DFT results

[DFT-PBE] In2GaSb3 [P3m1], neutral Sb vacancy (next to 3 Ga and 1 In), 24-atom cell (remark: doubtful): near-Fermi-level density of states (DOS, window half-width ≈ 0.4 eV) = 0.169 states/eV per atom
[DFT-PBE] sinoite (disilicon dinitride oxide), Bi atom occupying a Si lattice site (BiSi), 25% Bi substitution: net spin magnetization integrated over the cell = 1 μB, highest spin moment of any atom = 0.165 μB
[DFT-PBE] germanium monosulfide, free-standing 2D crystal: valence band maximum below the vacuum level = 4.97 eV
[DFT-PBEsol] rhombohedral ScNbC2 [R-3m, No. 166]: frequency of the lowest Γ-point optical mode (negative values denote imaginary frequencies) = 210.4 cm-1
[PW91] tetragonal RhCoAl2 [P4/mmm, No. 123], Zn atom occupying a Co lattice site (ZnCo), 25% Zn substitution: near-Fermi-level density of states (DOS, window half-width ≈ 0.4 eV) = 0.430 states/eV per atom, spin polarisation of the electronic states near the Fermi level = 6.43 %, net spin magnetization integrated over the cell = 1.366 μB, highest spin moment of any atom = 0.484 μB
[PBE+D3(BJ)] Te5Se [C2]: volume = 30.7 Å³ per atom
[PBE+D3] high-temperature clinoenstatite (magnesium metasilicate) [C2/c, No. 15]: calculated Eg (direct) = 4.858 eV; vs expt.: MgSiO3 (enstatite, Pbca): band gap = 8.8 eV (300 K, normal-incidence specular reflectance)
[DFT-PBEsol] BaSrSbVO6 [F-43m], La substituting for Sr, 1 in 4: cell parameter a = 8.020 Å, avg. dopant–NN distance (12 neighbors) = 2.755 Å, atomic volume change ΔΩ/Ω0 = 0.753 %
[DFT-PBE] M-yttrium tantalate: volume = 12.6 Å³ per atom; vs expt.: YTaO4 (P2/c): volume = 12.25 Å³/atom (diffraction)
[DFT-PBE] Ge2Sn3SiN8 [Cm]: density ρ = 6.535 g/cc, mean nearest-neighbor separation = 1.981 Å, cell parameter a = 10.57 Å, lattice constant b = 6.177 Å, lattice constant c = 6.105 Å, conventional unit-cell parameter β = 125.1 °
[DFT-PBE] FeNiB2 [Amm2], (010) surface, 5.8 Å film: near-Fermi-level density of states (DOS, window half-width ≈ 0.2 eV) = 0.637 states/eV per atom, spin polarisation of the electronic states near the Fermi level = -20.77 %, highest spin moment of any atom = 2.006 μB
[DFT-PBEsol] Na2CdSnTe4 [I-42m], (100) surface, 4.1 Å film: EA = 4.17 eV
[DFT-PBE] tetragonal HfTiN2 [P4/nmm, No. 129]: volume = 10.8 Å³ per atom
[DFT-PBE] rhombohedral Pb5SeTe4 [R-3m, No. 166], (11-20) face, 9.0 Å slab: EA = 3.69 eV
[DFT-PBE] orthorhombic Ni2GaAs [Pmc21, No. 26]: frequency of the lowest Γ-point optical mode (negative values denote imaginary frequencies) = 88.05 cm-1
[DFT (LDA)] rhombohedral Mg2SSe [R3m, No. 160], (11-20) face, 10.1 Å slab: calculated Eg (direct) = 2.842 eV